DFT results

Within PBEsol, dhcp Pd (space group P6_3/mmc) is found to have a cell length a of 2.734 Å, a lattice parameter c of 9.022 Å, a ρ_calc of 12.11 g cm⁻³, an average distance from each atom to its closest neighbor of 2.734 Å and a minimum nearest-neighbour distance of 2.734 Å. In the lab, Pd (Fm-3m) shows a density of 12 g/cm³ (near STP).
MgZn3O4 (space group R-3m) was studied in PBE+D3, where its calculated smallest valence-to-conduction band gap at the same k-point equals 1.421 eV. Experiment gives Mg0.25Zn0.75O (alloy, wurtzite, P63mc) a band gap of 3.8 eV (film, 300 K, optical absorption).
Pb substituting for Sr in tetragonal SrHfO3 (space group I4/mcm) (1 in 8) was studied in PBE, where its calculated largest spacing between adjacent energy levels near the Fermi level equals 4.047 eV and its calculated occupied-unoccupied gap equals 4.047 eV. In experiments on undoped SrHfO3 (cubic perovskite, Pm-3m), the band gap is 6.1 eV.
monoclinic VCr2Te4 (space group C2/m) was studied in PBEsol, where its mean atomic volume equals 23.8 Å3/atom.
Within PBEsol, AlIn2GaSe4 (space group I222) is found to have a formation energy of -0.33 eV per atom.
Within r²SCAN+D3(BJ), rhombohedral YCl (space group R-3m) is found to have a mean atomic volume of 28.0 Å3/atom.
The (11-20) facet of trigonal AlGaInSb3 (space group P3m1) (film 4.4 angstroms in thickness) was studied in PBEsol, where its electron affinity (EA) equals 3.82 eV.
The (001) facet of monoclinic RhSi (space group P2_1/c) (film 5.1 angstroms in thickness) was studied in RPBE (remark: doubtful: it includes the strain energy of another functional's geometry), where its surface energy per unit area equals 1.26 J/m^2.
Within PBE, the (11-20) facet of trigonal SnSi2Ge3 (space group P3m1) (4.1 Å layer with hydrogen surface passivation) is found to have an electron affinity (EA) of 3.13 eV.
Within optB88-vdW, the (110) surface of MoGeSi (space group I4mm) (4.6 Å film) is found to have an E_vac − E_F of 4.42 eV.
monoclinic MgCaH4 (space group P2_1/m) was studied in LDA, where its electron effective mass m* equals 0.72 m_e.
The (010) facet of monoclinic ZrHfCN (space group P2_1/m) (film 6.5 angstroms in thickness) was studied in PBE, where its E_vac − E_F equals 3.34 eV.
Within PBE+D3(BJ), a 2D sheet of rhombohedral BiSbSeTe2 (space group R3m) (1L) is found to have a formation energy of -0.16 eV per atom.
Within r2SCAN, Cd2TiSnO6 (space group R3) is found to have an electron effective mass m* of 0.36 m_e.
Within PBE, a neutral Cd antisite on the Te site (Cd_{Te}) in trigonal CdTe (space group P3m1) (supercell size: 36 atoms) (remark: doubtful) is found to have a total spin magnetic moment of the cell of 0.248 μ_B and a maximum atom-resolved spin moment of 0.036 μ_B.
Within r2SCAN, cubic Co3Mo (space group Pm-3m) is found to have an electronic density of states near the Fermi level (within about 0.2 eV) of 0.498 states/eV per atom, a Fermi-surface average of v_F of 3.033 10⁵ m/s, a spin polarization near E_F of 0.61 % and a maximum atom-resolved spin moment of 0.503 μ_B.